Zn6S3Te2Se [C2] / PET-OMat-S (machine-learned potential) / shear modulus (Hill average): 27.07 GPa / Young's modulus (Hill average): 69.77 GPa / highest zone-centre vibration of the computed cell: 272.8 cm⁻¹ / energy of mixing from Zn2STe and Zn2SSe in the P-4m2 structure: 4.062 meV/atom / Poisson's ratio (Hill average): 0.289 / longitudinal speed of sound in a polycrystal: 4.358 km/s
Ag$_{3}$Zn [#221] / PBEsol / formation energy: -0.04 eV/atom
PbSnPd$_{6}$ [#225] / WC / density of states within about 0.4 eV of the Fermi level: 0.436 states/eV per atom
GaIn$_{2}$NaI$_{4}$ [#10] / r2SCAN / hole mass (harmonic mean over directions): 0.263 m_e
Mo [Im-3m] / PET-OMAD-S (machine-learned potential) / volume: 15.3 Å³/atom; vs lab value: volume = 15.58 Å³/atom (diffraction)
chalcopyrite AgGaS2 [I-42d], +1.2% uniaxial strain along [110] / HSE06 / volume: 21.8 Å³/atom; vs lab value: unstrained AgGaS2 (I-42d): volume = 21.30 Å³/atom (diffraction)
InGa2AlAs4 [Pmm2], -0.8% biaxial strain in the (001) plane / HSE06 / volume: 24.0 Å³/atom
MgPo [#216] / PET-MAD-S 1.6 (machine-learned potential) / formation energy: -0.78 eV/atom
RhIrMo$_{2}$ [#123], +0.8% equibiaxial strain in (001) / HSE06 / lowest optical phonon at the zone centre (negative if imaginary): 120.5 cm⁻¹
Zn$_{2}$MgSe$_{3}$ [#156] / rSCAN / formation energy: -1.04 eV/atom
Mo$_{2}$AsP [#44] / SevenNet-0 (machine-learned potential) / lowest optical phonon at the zone centre (negative if imaginary): 87.35 cm⁻¹
NaCdP [P63/mmc] / r2SCAN / mean electron effective mass: 0.08 m_e